First-principles data

At the GGA-PBE level, trigonal W3NbS4Te4 (space group P3m1) (remark: doubtful) shows a near-Fermi-level density of states (DOS, window half-width ≈ 0.4 eV) of 0.259 states/eV per atom.

At the DFT-LDA level, hexagonal titanium molybdenum selenide (TiMoSe4) (space group P-6m2) shows a near-Fermi-level density of states (DOS, window half-width ≈ 0.2 eV) of 0.246 states/eV per atom.

At the GGA-PBEsol level, cubic cesium indium scandium bromide (Cs2InScBr6) (space group Fm-3m) shows a G_VRH of 5.45 GPa, an isotropic Young's modulus in the Voigt–Reuss–Hill (VRH) scheme of 14.88 GPa, an elastic stiffness constant C11 of 41.82 GPa, an elastic stiffness constant C12 of 6.71 GPa and an elastic stiffness constant C44 of 1.79 GPa.

In experiments on Si0.5Ge0.5 (diamond-type random alloy, Fd-3m), the highest zone-centre phonon is 490 cm⁻¹ (film, 300 K, Raman scattering). According to GGA-PBEsol, rhombohedral SiGe (space group R-3m) (+3% [11-20] uniaxial strain, lateral dimensions fixed) (remark: without LO-TO splitting) has a highest optical phonon frequency at Γ of 468 cm-1.

At the rVV10 level, cubic niobium(IV) sulfide (space group Pa-3) (at 8 GPa) shows a near-Fermi-level density of states (DOS, window half-width ≈ 0.4 eV) of 0.860 states/eV per atom.

At the r²SCAN level, monoclinic cobalt platinum nickel silicide (Co2PtNiSi4) (space group Pm) (-0.5% (001) biaxial strain) shows a near-Fermi-level density of states (DOS, window half-width ≈ 0.2 eV) of 0.222 states/eV per atom.

According to SevenNet-0+D3(BJ) (machine-learned potential), Ti2N2ClBr (space group Pmm2) has a bulk modulus B of 44 GPa.

At the PBE0 level, orthorhombic AgBiPCl (space group Pmn21) (+1.5% strain applied along the [100] axis) shows a calculated VBM–CBM gap of 1.56 eV.

According to PBE+D3(BJ), tetragonal Fe4SeTe3 (space group P4mm) (-3% strain applied along the [100] axis) has a c of 12.33 angstrom, a theoretical density of 7.308 g/cm3, a mean NN distance of 2.483 angstrom, a shortest Fe–neighbor distance in the first coordination shell of 2.377 angstrom, a distance from Fe to its farthest first-shell neighbor of 2.581 angstrom and an average Poisson strain of 1.237 %.

According to rev-vdW-DF2, tetragonal zinc tin oxide (ZnSn3O4) (space group P4mm) has a calculated minimum direct energy gap of 1.690 eV.

According to MACE-MPA-0 (machine-learned potential), ThAu2 (space group P6/mmm) has a heat of formation of -0.72 eV atom⁻¹.

At the WC level, orthorhombic copper silver sulfide (space group Pnma) shows a hole conductivity effective mass (directional harmonic mean) of 0.528 m0.

At the GGA-PBEsol level, Mg5Cd3S8 (space group P222) (-1% uniaxial strain along [100]) shows an a-axis lattice constant of 5.638 angstrom, a b of 5.749 angstrom, a c of 11.50 angstrom, a theoretical density of 3.187 g/cm3, a mean NN distance of 2.458 angstrom and a shortest S–neighbor distance in the first coordination shell of 2.442 angstrom.

At the CHGNet 0.3.0 (machine-learned potential) level, gamma′-TaCo3 (+3% (111) biaxial strain) shows an energy difference ΔE with respect to the unstrained lattice of 18.41 meV atom⁻¹ and a mean in-plane stress (negative in compression) of 7.535 GPa.

Experimentally, BN (F-43m) has a volume of 5.91 Å³/atom (diffraction). According to PBEsol+D3(BJ), cubic boron nitride (space group F-43m) has an atomic volume of 5.8 Å3/atom.

Measurements on CdTe (F-43m) find a volume of 34.01 Å³/atom (diffraction). According to PET-OMAD-S (machine-learned potential), sphalerite-type cadmium(II) telluride has an atomic volume of 34.3 Å3/atom.